DFT results

KN3 [R-3m]
functional: PET-OMat-S (machine-learned potential)
remark: without LO-TO splitting
highest optical phonon frequency at Γ: 2164 cm⁻¹
experimental value: KN3 (I4/mcm): highest zone-centre phonon = 2030 cm⁻¹ (powder, IR spectroscopy)

HfFe4Ge2 [P42/mnm]
functional: SevenNet-l3i5 (machine-learned potential)
remark: without LO-TO splitting
highest optical phonon frequency at Γ: 297 cm⁻¹

rhombohedral ordered ZnSe0.6Te0.4 [R3m]
functional: PET-OMat-S+D3(BJ) (machine-learned potential)
remark: without LO-TO splitting
highest optical phonon frequency at Γ: 235 cm⁻¹

CaPd2Zn2 [I4/mmm]
functional: PBEsol
remark: without LO-TO splitting
highest optical phonon frequency at Γ: 239 cm⁻¹